First-principles data

PBE gives CsCl-type TaRu an energy of formation of -0.27 eV/atom.
r2SCAN+rVV10 predicts that smithsonite (zinc carbonate) (No. 167) has a volume of 9.2 Å³/atom. Experimentally, ZnCO3 (R-3c) has a volume of 9.39 Å³/atom (diffraction).
HSE (25% exact exchange in Si, 33% in Ge) defect energies with mass action predicts that as-grown Si:Ga (Ga concentration 10^20 cm⁻³, growth at 950 °C) has a log10 of the holes per cm³ of 20.00, a log10 of the compensating charge per cm³ of 14.56, a log10 of the solubility per cm³ of 19.61 and a supersaturation of 0.196 eV.
r²SCAN predicts that a H interstitial (H<sub>i</sub>) in orthorhombic Th<sub>4</sub>CuAl<sub>7</sub> (No. 42) has a binding energy of one added H atom of 0.69 eV, a volume that one added H atom takes up of 0.1 Å³ and a change of the cell's net moment with one H atom added of 0.00 μB.
r²SCAN gives orthorhombic KSc<sub>2</sub>F<sub>7</sub> (No. 65) a density of 3.12 g/cm³, an energy above competing phases of -23 meV/atom and a cohesive energy of 5.57 eV/atom.
VASP (r2SCAN) gives −0.6%-strained InP with Cd doping of 1×10¹⁵ cm⁻³ a binding energy of 43.7 meV and a rms radius of 2.36 nm.
r²SCAN predicts that orthorhombic Ni<sub>4</sub>GeP (No. 26) has an energy of formation of -0.37 eV/atom.
r2SCAN+rVV10 gives cubic Cs<sub>4</sub>ICl<sub>3</sub> (No. 229) a net moment of 0.00 μB/atom.
DD-r2SCANH with spin-orbit coupling gives tetragonal SrYScO<sub>4</sub> (No. 91) an excess of the least direct gap over the band gap by DD-r2SCANH of 0.00 eV.
HSE (25% exact exchange in Si, 33% in Ge) predicts that Ge, doped with 10^20.62 cm⁻³ Ga, grown at 900 °C with 10^−2.5 bar of hydrogen, annealed at 400 °C has an acceptor level of 0.00983 eV.
r2SCAN+rVV10 gives monoclinic Cs<sub>2</sub>Cd<sub>2</sub>O<sub>3</sub> (No. 12) an energy of formation of -1.30 eV/atom.
r²SCAN gives tetragonal V<sub>3</sub>B<sub>2</sub> (No. 127) a mean surface energy of the equilibrium shape of 3.73 J/m², a share of the equilibrium shape on its main form of face of 38 %, a flatness of the equilibrium shape of 1.06, an elongation of the equilibrium shape of 1, a sphericity of the equilibrium shape of 0.96 and a formation energy of a 5 nm particle of -0.512 eV per atom.
VASP (PBEsol) predicts that AlN–GaN mixed crystal with 4% GaN and Mg impurities at a density of 10^16 cm⁻³ (growth conditions: 1250 °C, anion share 1) has an acceptor level of 0.251 eV.
r²SCAN gives orthorhombic Cs<sub>4</sub>CdZnO<sub>4</sub> (No. 23) a net moment of 0.00 μB/atom.
r²SCAN gives Ge: the Ge(001) surface with 3 O and 1 P added, structure 3c8a07 an energy from the start of -5.18 eV.
r²SCAN gives rhombohedral Sm<sub>6</sub>Cu<sub>16</sub>Al<sub>7</sub> (No. 160) an energy of formation of -0.33 eV/atom.